Simulation summary

When Bi2Mo3O12 (P21/c) is measured, the volume is 13.99 Å³/atom (diffraction). At the PBE+U level, Bi₂Mo₃O₁₂ (bismuth molybdenum oxide) (space group P2₁/c, no. 14) shows a volume of 14.9 Å3/atom.